Computed values

Ag1 Cr1 S1 Se1 (R3m), P = 3 GPa
functional: PBE
largest on-site spin moment: 2.724 μ_B

Bi1 N4 O4 Ta3 (Cm)
functional: r2SCAN
E_form: -1.54 eV atom⁻¹

cubic BaTiO3
functional: PBEsol
remark: without LO-TO splitting
highest optical phonon frequency at Γ: 466 cm-1
measured: BaTiO3 (P4mm): highest zone-centre phonon = 515 cm⁻¹ (single crystal, Raman)

ordered Mg0.5Zn0.5O (P3m1), -0.75% (11-20) biaxial strain
functional: PBEsol+D3
mean atomic volume: 11.7 A^3/atom

Cu1 Hg1 S1 Te1 (P3m1)
functional: PBEsol
lowest Γ-point phonon frequency excluding acoustic modes (imaginary reported as negative): 35.19 cm-1

Bi1 Br8 Ta1 (P2/m)
functional: LDA
remark: doubtful
hole effective mass m_h* harmonically averaged over directions: 0.871 mₑ

O13 P2 Pb4 Sn2 (Imm2)
functional: PBE
hole effective mass m_h* harmonically averaged over directions: 0.913 mₑ

hexagonal La2O3 (P-3m1), +3% uniaxial strain parallel to [11-20]
functional: PBEsol
average strain perpendicular to the loading direction: -1.152 %